First-principles data

r²SCAN+U gives vanadium(III) oxyfluoride (Ama2) a net magnetization of 0.67 μ_B/atom.
r²SCAN+rVV10 gives Mn2RuTe6 (P-31m) a net magnetization of 0.00 μ_B/atom.
r²SCAN+U+rVV10 gives MnSnOCl2 (Cmcm) a net magnetization of 0.00 μ_B/atom.
r²SCAN+U+rVV10 gives Cu5CdBr12 (C2/m) a net magnetization of 0.00 μ_B/atom.
DFT (r2SCAN) predicts that Ca10Si6F (I-42m) has a net magnetization of 0.06 μ_B/atom.
r²SCAN+rVV10 gives C10H10BCl3CuF4N2S2 (P-1) a net magnetization of 0.00 μ_B/atom.
DFT (r2SCAN) predicts that Ti5RhPd4 (P4/mmm) has a net magnetization of 0.00 μ_B/atom.
DFT (r2SCAN) gives Mg2FePd9 (P4/mmm) a net magnetization of 0.40 μ_B/atom.
DFT (r2SCAN) predicts that MnNp3S6 (Cmc21) has a net magnetization of 0.00 μ_B/atom.
DFT (r2SCAN) gives VCrRuGe (F-43m) a net magnetization of 0.25 μ_B/atom.
r²SCAN+rVV10 predicts that CsPaSe2 (P21/m) has a net magnetization of 0.50 μ_B/atom.
r²SCAN+rVV10 gives TlBe2NpCl8 (R-3) a net magnetization of 0.33 μ_B/atom.
DFT (r2SCAN) predicts that MoNi4Pd (F-43m) has a net magnetization of 0.18 μ_B/atom.
r²SCAN+rVV10 predicts that MnHfTe4 (P2/m) has a net magnetization of 0.54 μ_B/atom.
DFT (r2SCAN) gives La2Fe2S5 (Cmc21) a net magnetization of 0.00 μ_B/atom.
DFT (r2SCAN) predicts that ordered Cr2Sn0.5Ge0.5C (P-6m2) has a net magnetization of 0.00 μ_B/atom.
r²SCAN+rVV10 gives K3Pu3SnSe8 (R-3m) a net magnetization of 0.97 μ_B/atom.
r²SCAN+U gives CaV2O4 (P1) a net magnetization of 0.00 μ_B/atom.
DFT (r2SCAN) predicts that TlNiMnSe3 (P21/m) has a net magnetization of 0.38 μ_B/atom.
DFT (r2SCAN) gives La2YMg (I4/mmm) a net magnetization of 0.00 μ_B/atom.
DFT (r2SCAN) gives LaCe2Pd2Cu2Si4 (Immm) a net magnetization of 0.00 μ_B/atom.
DFT (r2SCAN) gives RaYbCuS3 (Cmcm) a net magnetization of 0.00 μ_B/atom.
r²SCAN+U gives Ni2P5O16 (P2/c) a net magnetization of 0.04 μ_B/atom.
DFT (r2SCAN) predicts that CrCo5Pt6 (Immm) has a net magnetization of 0.73 μ_B/atom.
DFT (r2SCAN) gives Ti6MnIn2 (P-62m) a net magnetization of 0.00 μ_B/atom.
DFT (r2SCAN) gives Sc4GaC2S (P-6m2) a net magnetization of 0.00 μ_B/atom.
DFT (r2SCAN) gives V3Te2Se2 (C2/m) a net magnetization of 0.00 μ_B/atom.
DFT (r2SCAN) gives Sc4Co2In5 (P2/m) a net magnetization of 0.09 μ_B/atom.
DFT (r2SCAN) gives YFe3 (P63/mmc) a net magnetization of 1.62 μ_B/atom. Measurements on YFe3 (R-3m) find a net moment of 1.22 μB/atom (at a low temperature).
r²SCAN+U+rVV10 predicts that Cr(NH3)4(OH)Cl2·2H2O (P-1) has a net magnetization of 0.11 μ_B/atom.
r²SCAN+rVV10 gives TlMnSbTe3 (P21/m) a net magnetization of 0.00 μ_B/atom.
r²SCAN+U+rVV10 gives NaTl2VCl6 (C2/m) a net magnetization of 0.00 μ_B/atom.